compound	symmetry	system	functional	remark	result	lab value
Al3 Ge1 Sr2	No. 166	constrained to the Sr2Al3Sn lattice	DFT (r2SCAN)	-	mean distance to the closest neighbouring atom 3.098 Å; ⟨d⟩ from the Ge site to its 6 NNs 3.045 Å	-
SrPd2Pt2Ag	Imm2	-	SevenNet-0 (machine-learned potential)	without LO-TO splitting	highest optical phonon frequency at Γ 219 cm^-1	-
H2 Mg2 O3	No. 164	uniaxially strained by -3% along [11-20]	rVV10	-	computed smallest direct gap 3.664 eV	-
C1 Nb1 Si1 Ti1	No. 25	-	DFT (r2SCAN)	-	volume per atom 14.0 Å³ per atom	-
Al1 Ga2 In1 Se3 Te1	No. 8	+1.6% (100) biaxial strain	PET-MAD-S 1.6+D3(BJ) (machine-learned potential)	without LO-TO splitting	highest optical phonon frequency at Γ 372 cm^-1	-
Cs3 Fr1 I4	No. 65	-	r²SCAN+D3(BJ)-ATM	-	average electron effective mass 0.35 m0	-
Ge1 N2 Sr1	No. 122	-	DFT (r2SCAN)	-	average electronic part of the relative permittivity 5.274; isotropically averaged refractive index n(λ → ∞) 2.297; linear birefringence (e-ray index minus o-ray index) -0.109	-
Co1 Ni3 Sn1 Y1	No. 10	-	DFT (r2SCAN)	doubtful: a missing or small moment may come from starting with too little spin, or none	density of states within about 0.4 eV of the Fermi energy 0.882 states/eV per atom; Γ-point frequency of the computational cell's topmost phonon branch 313.6 cm^-1; mixing energy relative to YNi4Sn and YCo4Sn in the Cmmm structure 57.41 meV atom⁻¹	-
As3 Cs1 Mg1 Zn3	No. 25	-	DFT (r2SCAN)	-	ΔE_f -0.52 eV atom⁻¹	-
Na2BaS2	I4/mmm	-	DFT (PBEsol)	without LO-TO splitting	highest optical phonon frequency at Γ 256 cm^-1	-
F1 H2 Tl3	No. 71	under 1.5 GPa	hybrid DFT (HSE06)	-	volume per atom 18.4 Å³ per atom	-
As3 Ge1 Hf2	No. 115	-	SevenNet-0 (machine-learned potential)	-	lowest zone-center optical phonon frequency (negative if imaginary) 49.33 cm^-1	-
Br1 F2 K3	No. 71	-	DFT (r2SCAN)	-	unit-cell parameter a 4.310 Å; b lattice parameter 5.237 Å; c-axis lattice parameter 13.40 Å; density 2.582 g/cm3; mean distance to the closest neighbouring atom 2.702 Å; average bond length from Br to its 8 closest atoms 3.433 Å	-
O6 Sc3 Y1	No. 148	-	DFT (PBEsol)	-	static dielectric constant 17.7	-
L12 FePt3	-	-0.8% (001) biaxial strain	DFT (r2SCAN)	not the ground state	volume per atom 14.6 Å³ per atom	unstrained FePt3 (Pm-3m): volume = 14.42 Å³/atom (diffraction)
chalcopyrite zinc silicon phosphide	No. 122	-	DFT (r2SCAN)	-	computed smallest direct gap 1.555 eV	smallest direct gap = 2.98 eV (chalcopyrite, A transition, pseudodirect material)
Ag1 Au1 Cd1 Ge1 Te4	No. 82	-	DFT (PBEsol)	-	ΔE_f -0.09 eV atom⁻¹	-
Cu1 W7	No. 12	-	DFT (PBEsol)	-	elastic Debye temperature θ_D 347.1 K	-
Ti5Fe	P4/mmm	-	hybrid DFT (HSE06)	-	volume per atom 15.7 Å³ per atom	-
C3 V5 W1	No. 156	-	DFT (r2SCAN)	-	density of states within about 0.2 eV of the Fermi energy 0.520 states/eV per atom	-
Au3 Pd1	No. 139	-	hybrid DFT (HSE06)	-	computed E_g 0.00 eV	-
Bi1 Na1 Sr1 Zn1	No. 44	-	PET-OMat-S (machine-learned potential)	-	volume per atom 30.4 Å³ per atom	-
C1 N1 Nb1 V1	No. 109	-	SevenNet-l3i5 (machine-learned potential)	-	bulk modulus B_0 279 GPa	-
C1 N1 Nb1 Ti1	No. 123	-	PET-OMAD-S (machine-learned potential)	-	volume per atom 10.3 Å³ per atom	-
Ga1 Ni1 P1	No. 216	constrained to the NiAlP lattice	DFT-LDA	-	total magnetic moment per atom 0.00 Bohr magnetons per atom	-
Ag1 Ba1 P1	No. 187	uniaxially strained by -3% along [0001]	PET-MAD-S 1.6 (machine-learned potential)	-	volume per atom 25.7 Å³ per atom	unstrained Ag1 Ba1 P1 (P63/mmc): volume = 25.76 Å³/atom (diffraction)
Al4 N3 P1	No. 156	-	DFT (PBEsol)	-	density of states within about 0.2 eV of the Fermi energy 0.075 states/eV per atom; isotropic shear modulus μ (Hill approximation) 74.30 GPa; Young's modulus E in the Hill approximation 191.5 GPa; elastic constant C11 255.6 GPa; elastic constant C12 93.57 GPa; elastic constant C13 95.56 GPa	-
Co3 Fe2 Pd1	No. 99	-	DFT (PBEsol)	-	lowest zone-center optical phonon frequency (negative if imaginary) 103.6 cm^-1	-
Ca2CuO3	Immm	-	DFT (r2SCAN)	-	density of states within about 0.4 eV of the Fermi energy 0.134 states/eV per atom	-
chalcopyrite silver indium selenide	No. 122	-	SevenNet-l3i5 (machine-learned potential)	-	Γ-point frequency of the computational cell's topmost phonon branch 192.5 cm^-1	-
Cd2 Pb1 S1 Se2	No. 164	-	PET-MAD-S 1.6 (machine-learned potential)	-	bulk modulus B_0 63 GPa	-
C6 Nb1 Si5	No. 156	-	PET-OMat-S (machine-learned potential)	-	isotropic shear modulus μ (Hill approximation) 116.7 GPa; Young's modulus E in the Hill approximation 293.0 GPa; elastic constant C11 412.3 GPa; elastic constant C12 97.75 GPa; elastic constant C13 79.92 GPa; elastic constant C33 457.1 GPa	-